DFT results

## Zr$_2$HfS$_2$Se$_4$ in P3m1
rVV10 results
K$_0$: 37 GPa

## Ti$_6$LiZn$_2$Sn$_3$ in C2/m
DFT (PBEsol) results
K$_0$: 110 GPa

## caesium nitrate (CsNO$_3$) in R3m
DFT (PBEsol) results
K$_0$: 12 GPa
experiment: CsNO3 (P31): bulk modulus = 19.2 GPa

## Sc$_3$LaAl$_8$ in P3m1
MACE-MPA-0 (machine-learned potential) results
K$_0$: 84 GPa

## Na$_3$TaSSe$_3$ in R3m
DFT (PBEsol) results
K$_0$: 8 GPa

## Ru$_2$ZnP in P4/mmm
DFT (PBEsol) results
K$_0$: 235 GPa

## ZrGe2O6 in P-31m
PET-MAD-S 1.6 (machine-learned potential) results
K$_0$: 223 GPa

## YFClI in R3m
HSE06+D3(BJ) results
K$_0$: 36 GPa

## ordered CoSi$_{0.75}$Ge$_{1.25}$ in P-43m
DFT-LDA results
K$_0$: 161 GPa

## lithium hexafluorotitanate (Li$_2$TiF$_6$) in P-31m
DFT (PBEsol) results
K$_0$: 61 GPa

## Co$_2$AlSi in Fm-3m
HSE06 hybrid DFT results
K$_0$: 213 GPa

## Bi$_3$InS$_6$ in R3m
PET-MAD-S 1.6+D3(BJ) (machine-learned potential) results
K$_0$: 39 GPa

## FrCs$_3$Cl$_4$ in Cmmm
N12 results
K$_0$: 12 GPa

## YMg$_2$SbO$_6$ in R3
DFT (PBEsol) results
K$_0$: 144 GPa

## MnAlSn in I4mm
PET-OMat-S (machine-learned potential) results
K$_0$: 143 GPa

## molybdenum monophosphide (MoP) in P-6m2
DFT (PBEsol) results
K$_0$: 238 GPa
experiment: bulk modulus = 213 GPa (WC-type hexagonal, powder, 300 K, high-pressure synchrotron XRD)

## YPdGe2 in R-3m
DFT (PBEsol) results
K$_0$: 106 GPa

## NbTiMn$_4$ in F-43m
PET-OMat-S (machine-learned potential) results
K$_0$: 172 GPa

## La$_2$Br$_4$ICl in Amm2
HISS results
K$_0$: 10 GPa

## LaAu$_2$Cu$_2$ in I4/mmm
DFT (PBEsol) results
K$_0$: 107 GPa

## VNb$_2$Mo$_5$ in I4/mmm
DFT (PBEsol) results
K$_0$: 248 GPa

## GdMoN$_3$ in Cmcm
r2SCAN meta-GGA results
K$_0$: 149 GPa

## ZrTaV$_{10}$ in C2/m
MACE-MPA-0 (machine-learned potential) results
K$_0$: 140 GPa

## Mg$_6$In$_2$N in Fm-3m
DFT (PBEsol) results
K$_0$: 54 GPa